pentavanadium trisilicide (I4/mcm); the RPA on the volume (on r²SCAN's orbitals); RPA atomic volume: 13.16 Å3/atom; vs measured: volume 13.21 Å³/atom (diffraction)
ordered Hf$_{0.5}$Zr$_{2.5}$N$_{2}$ (C2/m); the RPA on the volume (on r²SCAN's orbitals); RPA atomic volume: 14.29 Å3/atom
BiInTe2 (R-3m); the RPA on the volume (on r²SCAN's orbitals); RPA atomic volume: 33.24 Å3/atom